First-principles data

MoSi2-type Hf$_2$Cu
functional: DFT (PBEsol)
lattice parameter along the a axis: 3.140 Å
c-axis length: 11.00 Å
mass per unit volume: 12.88 g cm⁻³
⟨d$_{NN}$⟩: 2.804 Å
experiment: a = 3.17, c = 11.133 Å (diffraction)

tetragonal TiMo$_2$ (I4/mmm, tetragonal), on the lattice of WMo2
functional: DFT (PBEsol)
ab-plane ρ × λ: 5.954 10⁻¹⁶ Ω m²
ρ$_0$ × λ (∥ c): 13.17 10⁻¹⁶ Ω m²

cubic Ba$_2$ClF$_3$ (Pn$\bar{3}$m, cubic)
functional: DFT-LDA
average electron effective mass: 0.48 m_0

tetragonal CdZnSe$_2$ (P$\bar{4}$m2, tetragonal), -3% uniaxial strain along [001]
functional: DFT (PBEsol)
remark: doubtful
strain averaged over the two transverse directions: 1.123 %